{"compound": "LiSbHf2O6", "space_group": "I-42m", "method": "HSE06@PBE", "computed band gap [eV]": 2.76}
{"compound": "Si2C3", "space_group": "Imma", "method": "optB86b-vdW", "computed band gap [eV]": 0.00}
{"compound": "ScAl3N4 (scandium aluminum nitride)", "space_group": "P3m1", "method": "GW (G₀W₀@PBE)", "computed band gap [eV]": 4.45}
{"compound": "SnGaYMgN4", "space_group": "Pm", "system": "lattice parameters set to MgInGaSnN4 values", "method": "PBE0", "computed band gap [eV]": 2.98}
{"compound": "Bi2Te2Se", "space_group": "R-3m", "system": "(0001) biaxial strain, ε = -1.5%", "method": "r2SCAN+rVV10", "computed band gap [eV]": 0.38, "observed": "unstrained Bi2Te2Se (kawazulite, rhombohedral tetradymite-type, R-3m): band gap = 0.3 eV (single crystal, 295 K, infrared reflectance with Kramers-Kronig analysis)"}
{"compound": "LaCuO2 (lanthanum copper oxide)", "space_group": "P3m1", "method": "LDA (VWN)", "computed band gap [eV]": 0.00}
{"compound": "Ge3HfO8", "space_group": "P2/m", "method": "GW (G₀W₀@PBE)", "computed band gap [eV]": 3.44}
{"compound": "B13Si2", "space_group": "R-3m", "method": "RPBE", "computed band gap [eV]": 0.00}